Calculated properties

Crystal	Space group	System	Theory	Remark	Result	experimental value
InGaTe2	I4/mcm	+1.2% biaxial strain in the (001) plane	CHGNet 0.3.0 (machine-learned potential)	-	V/N 32.1 A^3/atom	-
ZrSeS	P-3m1, #164	-	r²SCAN+D3(BJ)	-	formation enthalpy -1.52 eV per atom	-
TiTaO4	P-4m2, #115	-	DFT (PBE)	-	mean density of states in a window of roughly ±0.2 eV centred on E_F 0.707 states/eV per atom; spin polarization near the Fermi level 83.14 %; maximum atom-resolved spin moment 0.691 μB	-
VSnSe4	P-3m1	-	DFT (PBE)	-	mean density of states in a window of roughly ±0.2 eV centred on E_F 0.463 states/eV per atom; spin polarization near the Fermi level 70.32 %; maximum atom-resolved spin moment 1.400 μB	-
CsNa4	Immm, #71	-	DFT-LDA	-	crystal density 1.682 g/cm3; avg. NN distance r_NN 3.616 angstrom; a-axis length 4.453 angstrom; b-axis length 5.935 angstrom; unit-cell edge length c 16.80 angstrom; ⟨d⟩ from the Na site to its 14 NNs 4.230 angstrom	-
α-ZrSi	Pnma	-	PET-OMAD-S (machine-learned potential)	-	V/N 17.3 A^3/atom	volume = 17.41 Å³/atom (diffraction)
BaMn2Bi2	I4/mmm, #139	at the lattice parameters of BaMn2Sb2	DFT (PBEsol)	-	avg. NN distance r_NN 2.866 angstrom; ⟨d⟩ from the Bi site to its 4 NNs 2.701 angstrom	-
SrCdPF	P4/nmm, #129	-	r2SCAN meta-GGA	-	formation enthalpy -2.02 eV per atom	-
CrTiTaN3	P3m1, #156	-	DFT (PBE)	doubtful	mean density of states in a window of roughly ±0.4 eV centred on E_F 0.786 states/eV per atom	-
LuTl3	Pm-3m, #221	-	WC	-	formation enthalpy -0.21 eV per atom	-
FeCuSi2	Pmn21	-	DFT (PBEsol)	-	mean density of states in a window of roughly ±0.2 eV centred on E_F 0.309 states/eV per atom; spin polarization near the Fermi level 24.67 %; maximum atom-resolved spin moment 0.951 μB	-
Cs2LiCoF6	R-3m	+2% biaxial strain in the (0001) plane	DFT (PBEsol)	-	net magnetization 0.40 μB/atom	-
RuCuAl4	I422	-0.5% uniaxial strain along [110]	SevenNet-l3i5 (machine-learned potential)	-	V/N 15.6 A^3/atom	-
VTa2NbO8	Cmm2, #35	-1% biaxial strain parallel to (001)	DFT (PBEsol)	-	maximum first-shell bond length around oxygen 2.109 angstrom; (001) out-of-plane strain 1.089 %	-
CdCl2	R-3m	+1% uniaxial strain along [11-20]	r2SCAN meta-GGA	-	calculated E_g^dir 4.030 eV	unstrained CdCl2 (R-3m): band gap = 6.4 eV (single crystal, near-normal-incidence reflectance)
Fe2Co2PtNi	Amm2	-	vdW-DF	-	net magnetization 1.67 μB/atom	-
ZrC	Fm-3m	on the lattice of NbC	DFT (PBEsol)	without LO-TO splitting	highest Γ-point phonon frequency 571 1/cm	-
CoFePd3Ni3	P-4m2, #115	-	SevenNet-l3i5 (machine-learned potential)	-	formation enthalpy 0.01 eV per atom	-
SnSi2	Cm, #8	-	DFT (PBEsol)	-	⟨d⟩ from the Sn site to its 4 NNs 2.602 angstrom	-
YP2	P6/mmm	-	DFT (PBE)	-	mean density of states in a window of roughly ±0.2 eV centred on E_F 0.401 states/eV per atom; mean Fermi velocity ⟨v_F⟩ 9.405 10⁵ m/s	-
ZnHgSSe	R3m, #160	-	DFT (PBEsol)	-	crystal density 6.553 g/cm3; avg. NN distance r_NN 2.405 angstrom; a-axis length 4.073 angstrom; unit-cell edge length c 19.95 angstrom; ⟨d⟩ from the Zn site to its 4 NNs 2.431 angstrom	-
ZrTi3Si8	Amm2	+1.5% uniaxial strain along [100]	PET-MAD-S 1.6 (machine-learned potential)	-	V/N 14.9 A^3/atom	-
SnPtSe4	-	sheet, both in-plane lattice constants changed by +0.75%	optB88-vdW	-	CBM depth below vacuum 4.86 eV	-
InAl3P4	P3m1, #156	+1% biaxial strain parallel to (11-20)	DFT (PBE)	-	electron effective mass 0.42 m_e	-